At the rVV10 level, tetragonal CrPd$_2$Ag [No. 123] (pressure: 16 GPa) shows a near-Fermi-level density of states (DOS, window half-width ≈ 0.2 eV) of 0.745 states/eV per atom, a mean magnitude of the group velocity on the Fermi surface of 3.219 10⁵ m/s, a spin polarization P close to the Fermi level of 74.66 %, a largest on-site spin moment of 3.179 Bohr magnetons, a magnetocrystalline anisotropy energy (positive for an easy axis) of 0.014 meV atom⁻¹ and a magnetocrystalline anisotropy energy density (positive for an easy axis) of 0.154 MJ/m³.
At the GGA-PBEsol level, orthorhombic Ir$_4$SiGe [No. 31] shows a near-Fermi-level density of states (DOS, window half-width ≈ 0.4 eV) of 0.514 states/eV per atom.
According to PBEsol+D3, triclinic C$_{23}$H$_{11}$F$_5$Se$_2$S$_2$ [No. 2] has a mean atomic volume of 11.1 Å³ per atom.
At the GGA-PBEsol level, Hf5ZrSe3 [R3] (on the lattice of Hf5ZrS3) shows an elastic constant C$_{33}$ of 272.0 GPa, an elastic constant C$_{44}$ of 122.3 GPa, a polycrystalline Poisson's ratio ν (Hill average) of 0.363, a longitudinal acoustic velocity (polycrystalline average) of 4.489 km/s, an aggregate shear-wave velocity V$_S$ of 2.082 km/s and a Θ$_D$ (elastic) of 261.9 K.
At the r²SCAN+D3(BJ) level, monoclinic C$_2$H$_8$FN$_4$O$_4$P [No. 9] (remark: doubtful) shows an average electron effective mass of 3.40 m_e.
According to CHGNet 0.3.0+D3(BJ) (machine-learned potential), chalcostibite copper antimony disulphide [No. 62] (remark: doubtful: it relaxed to a cell whose proportions differ from the given one's by over 8%) has a mean atomic volume of 19.6 Å³ per atom. When CuSbS2 (Pnma) is measured, the volume is 20.69 Å³/atom (diffraction).
According to GGA-PBEsol, orthorhombic W$_5$Co [No. 65] has a near-Fermi-level density of states (DOS, window half-width ≈ 0.2 eV) of 0.855 states/eV per atom, a spin polarization P close to the Fermi level of -32.18 % and a largest on-site spin moment of 1.264 Bohr magnetons.
According to r2SCAN meta-GGA, monoclinic Ag$_2$ZnSiO$_4$ [No. 7] has a mean atomic volume of 13.0 Å³ per atom. As measured, it has a volume of 12.98 Å³/atom (diffraction).
At the GGA-PBEsol level, hexagonal Zr$_3$Ti$_3$Sn$_2$ [No. 187] shows a mean atomic volume of 19.5 Å³ per atom.
At the HISS level, C40 titanium disilicide [No. 180] shows a calculated band gap E$_g$ of 0.00 eV. When TiSi2 (face-centred orthorhombic, Fddd) is measured, the band gap is 0 eV (a metal, no gap).
According to r2SCAN meta-GGA, orthorhombic WRu$_6$Ti$_5$ [No. 65] (at the lattice parameters of WRu$_6$Al$_5$) has an average nearest-neighbor distance of 2.591 Å and an average nearest-neighbor distance at the 8-coordinate Ti site of 2.598 Å.
According to PET-MAD-S 1.6 (machine-learned potential), tetragonal CaLiSeF [No. 129] has a minimum optical phonon frequency ω$_{min}$ at the Γ point (imaginary modes negative) of 87.16 cm⁻¹.
At the GGA-PBEsol level, orthorhombic Mn$_2$CoSn$_3$ [No. 65] shows a calculated band gap E$_g$ of 0.00 eV.
According to GGA-PBEsol, full-Heusler TiFe$_2$Ge [No. 225] has a B$_0$ of 235 GPa.
According to r2SCAN meta-GGA, trigonal Ta$_3$Mn$_8$Mg [No. 156] has a magnetization M of 0.59 μ_B/atom.
According to r2SCAN meta-GGA, cubic IrCo$_2$ [No. 227] has a B$_0$ of 265 GPa.
At the MGGAC level, Ni4CuAgIn6 [P2/m] (+2.4% uniaxial strain along [100]) shows a near-Fermi-level density of states (DOS, window half-width ≈ 0.4 eV) of 0.423 states/eV per atom.
According to MEAM (force field), tetragonal Mn$_5$Fe$_2$Co$_7$ [No. 123] has a mean atomic volume of 11.5 Å³ per atom.
According to r2SCAN meta-GGA, monoclinic ZrMnO$_4$ [No. 14] (pressure: 6 GPa) has an a of 5.442 Å, a b-axis lattice constant of 4.640 Å, a length of lattice vector c of 5.439 Å, a density ρ of 5.451 g/cm³, an average nearest-neighbor distance of 1.907 Å and a min. O–1NN distance of 1.850 Å.
At the rMS-RPBEl level, tetragonal CrCo$_4$ [No. 87] (remark: doubtful: it includes the strain energy of another functional's geometry) shows a heat of formation of 0.11 eV atom⁻¹.
At the GGA-PBEsol level, PoSe3 [Im-3m] shows a mean atomic volume of 25.1 Å³ per atom.
At the r2SCAN meta-GGA level, monoclinic RuFeP$_4$ [No. 10] ((001) plane strained biaxially by +2%, remaining dimensions unchanged) (remark: doubtful) shows a m$_h$* (harmonic average over directions) of 0.712 m_e.
At the r2SCAN meta-GGA level, monoclinic TiPtNi$_2$Si$_4$ [No. 6] shows an a of 5.423 Å, a b-axis lattice constant of 3.412 Å, a length of lattice vector c of 5.946 Å, a density ρ of 7.134 g/cm³, an average nearest-neighbor distance of 2.348 Å and a β angle of the conventional unit cell of 90.97 degrees.
According to MACE-MPA-0 (machine-learned potential), Ti2TaV3C4 [P-3m1] (remark: without LO-TO splitting) has a highest Γ-point phonon frequency of 619 cm⁻¹.